Computed values

ordered In0.5Al0.5N(11-20) surface (P3m1), 8.3 Å film; PBEsol; ionization potential 5.35 eV
TiGeSi (Fdd2), (110) surface, 8.5 Å film; PBEsol; density of states within about 0.2 eV of the Fermi level 0.513 states/eV per atom
Pt3Co3Fe2 (P-4m2); PBEsol; density of states within about 0.4 eV of the Fermi level 0.960 states/eV per atom; spin polarisation near the Fermi level -37.88 %; largest spin moment on one atom 2.932 μB
sphalerite (ZnS), Se atom occupying a S lattice site, 1 in 16; HSE06@PBE; calculated widest gap near the Fermi level 3.308 eV; calculated gap between filled and empty levels 3.308 eV [lab value: ZnS (sphalerite, F-43m): band gap 3.8 eV (p-type)]
CsI (Fm-3m); PET-OMat-S (machine-learned potential); shear modulus (Hill average) 3.71 GPa; Young's modulus (Hill average) 9.62 GPa; elastic constant C11 18.47 GPa; elastic constant C12 2.52 GPa; elastic constant C44 2.10 GPa; Poisson's ratio (Hill average) 0.295 [lab value: CsI (CsCl type, Pm-3m): shear modulus 7.3 GPa, Poisson's ratio 0.255 (286 K, Hill average of single-crystal elastic constants, ultrasonic pulse); CsI (cubic, Pm-3m): Young's modulus 18 GPa (polycrystal, 293 K)]
Mo2S3Se (P21/m), sheet, 2 layers; r2SCAN+D3(BJ); cleavage energy 0.45 J/m²
Sc3AlGa2N6 (C2/m); PET-OMAD-S (machine-learned potential); volume 10.1 Å³ per atom
AlInO3 (Cm); PBE+D3(BJ) (remark: doubtful); hole mass (harmonic mean over directions) 3.075 m_e
4H-Ag (P63/mmc), (0001) surface, 7.1 Å film; SCC-DFTB (tight binding); surface energy 1.08 J/m² [lab value: Ag (Fm-3m): mean surface energy 1.12 J/m² (solid at melting point)]
Heusler SnCo2Ti; r2SCAN; density of states within about 0.4 eV of the Fermi level 0.217 states/eV per atom; largest spin moment on one atom 1.204 μB [lab value: ordered moment 1.03 μB (for Co, Moment per Co)]
SnGeSb2 (R3m), (11-20) surface, 9.7 Å film; LDA (remark: doubtful); density of states within about 0.2 eV of the Fermi level 0.340 states/eV per atom
hexagonal delafossite ScCuO2(11-20) surface, 8.1 Å film; rigid-ion Morse (force field); surface energy 1.19 J/m²
ordered Mg0.5Zn0.5O (P3m1), neutral Zn on the Mg site, 36-atom cell, from the pure elements; SevenNet-0+D3(BJ) (machine-learned potential); defect formation energy 2.53 eV
VCu3Se4 (P-43m), Co atom occupying a Cu lattice site, 1 in 12; PBEsol; substitution energy 0.46 eV
Al4W (P1), neutral W on the Al site (site 6 of 7), 30-atom cell, W-rich; LDA (remark: doubtful: it includes the strain energy of another functional's geometry); defect formation energy 0.96 eV
In2Sc2YN5(100) surface (C2/m), 18.7 Å film; PBEsol; work function 5.06 eV
Li2O(311) surface (Fm-3m), 12.6 Å film; PBEsol+D3; electron affinity 1.49 eV
ordered Si1.5Ge0.5C (I-4m2), B atom occupying a C lattice site, 1 in 10; PBE; substitution energy -0.60 eV
WMo3N4 (P-3m1), neutral N interstitial, 32-atom cell, from the pure elements; PET-OMAD-S (machine-learned potential); defect formation energy 2.48 eV
HgZnCd2Mg2Te6 (C2); LDA+U (remark: doubtful: it includes the strain energy of another functional's geometry); energy of mixing from MgCdHgTe3 and MgCdZnTe3 in the Imm2 structure -2.492 meV/atom
orthorhombic InLaO3; HSE06; calculated band gap 4.38 eV
ordered GaTe0.5Se0.5 (R3m), two-dimensional structure, 2 layers; PBE+D3(BJ) (remark: doubtful); ionization potential 4.81 eV
NbNaSe2 (P6_3/mmc), under +1.2% of biaxial strain in the (0001) plane; PBE; calculated widest gap near the Fermi level 0.696 eV; calculated gap between filled and empty levels 0.500 eV
MgLi11 (P-6m2), Cd atom occupying a Li lattice site (site 4 of 6), 1 in 44; PBEsol; lattice constant a 3.073 Å; lattice constant c 29.78 Å; mean distance from the doped site to its 12 nearest neighbours 3.017 Å; change in volume per atom -1.326 %
ordered Mg0.25Cd0.75Te(11-20) surface (R3m), 4.6 Å film; LDA; calculated band gap 2.37 eV
In5As3Sb2 (Cm); PBEsol+D3(BJ); volume 30.2 Å³ per atom
Mo(001) surface (Im-3m), 7.9 Å film; PBE; surface energy 3.34 J/m² [lab value: Mo (bcc, Im-3m): mean surface energy 2.2 J/m²]
MgZnSi2N4 (Pc); PBEsol (remark: doubtful: it includes the strain energy of another functional's geometry); energy of mixing from MgSiN2 and ZnSiN2 in the Pna21 structure -3.125 meV/atom
MoTaS3Te (P3m1); PBE+D3(BJ) (remark: doubtful); density of states within about 0.4 eV of the Fermi level 0.393 states/eV per atom
Al2Ga3As3Sb2(100) surface (I-4m2), 8.4 Å film; SCAN (remark: doubtful: it includes the strain energy of another functional's geometry); surface energy 0.66 J/m²
SnZnMgSiO6 (R3); PBEsol; hole mass (harmonic mean over directions) 2.872 m_e; energy of mixing from Zn2SnSiO6 and Mg2SnSiO6 in the R3 structure -5.339 meV/atom
zincblende CdO(110) surface, 5.5 Å film; PBEsol; ionization potential 5.62 eV